Q: What does SevenNet-0 (machine-learned potential) give for MgZnCd2O4 in P-4m2 (1/1 SL)?
A: The mean atomic volume is 14.6 Å³ per atom.

Task: estimate the PBEsol result for ordered In0.5Ga0.5Sb in P3m1.
Answer: formation enthalpy -0.06 eV/atom

Q: What does PBEsol give for Y2In in P63/mmc (remark: doubtful)?
A: The density of states N(E) averaged over approximately E_F ± 0.4 eV is 1.096 states/eV per atom.

Q: What does TPSS give for BaSrTiRuO6 in P4mm (1 + 1 superlattice) (remark: doubtful: it includes the strain energy of another functional's geometry)?
A: The formation enthalpy is -2.50 eV/atom.

Q: What does PBEsol give for cubic CsPbCl3 in Pm-3m?
A: The formation enthalpy is -1.56 eV/atom.

Q: What does rev-vdW-DF2 give for an isolated sheet of Bi2S3 (bilayer, parallel stacking, S above subsurface S)?
A: The ionization potential (IP) is 6.27 eV.

Task: estimate the PBE+D3(BJ) result for a sheet of InS (two layers, turned 180°, S over In).
Answer: electron affinity χ 4.69 eV

Q: What does rev-vdW-DF2 give for ZrTiS4 in P-3m1?
A: The formation enthalpy is -1.57 eV/atom.

Task: estimate the PBE result for CuPd in P4/mmm (3/3 SL).
Answer: mean atomic volume 13.7 Å³ per atom
Experiment gives CuPd (Pm-3m) a volume of 13.34 Å³/atom (diffraction).

Q: What does PBE+D3(BJ) give for an isolated sheet of ZrTe2 (bilayer, 180° twist, Te above subsurface Te)?
A: The density of states N(E) averaged over approximately E_F ± 0.2 eV is 0.339 states/eV per atom and the bilayer E_bind per unit area is 0.474 J/m².

Task: estimate the PBE+D3(BJ) result for 3R-MoSSe in R3m.
Answer: formation enthalpy -0.84 eV/atom

Q: What does SCAN give for TaSnC2 in P63mc (remark: doubtful: it includes the strain energy of another functional's geometry)?
A: The formation enthalpy is 0.50 eV/atom.

Q: What does MS2 give for MoRe3 in P-6m2 (remark: doubtful: it includes the strain energy of another functional's geometry)?
A: The formation enthalpy is 0.14 eV/atom.

Q: What does PET-OMat-S (machine-learned potential) give for Li2Mg2BiAs in P4mm (1/1 SL)?
A: The formation enthalpy is -0.49 eV/atom.

Task: estimate the MACE-MPA-0 (machine-learned potential) result for LaPt2AlSi in P4/nmm.
Answer: compression modulus 106 GPa

Task: estimate the LDA result for In2Al2SbAsP2 in Pmm2 (1 + 1 superlattice).
Answer: Hill shear modulus 34.60 GPa and polycrystalline Young's modulus (Hill) 88.71 GPa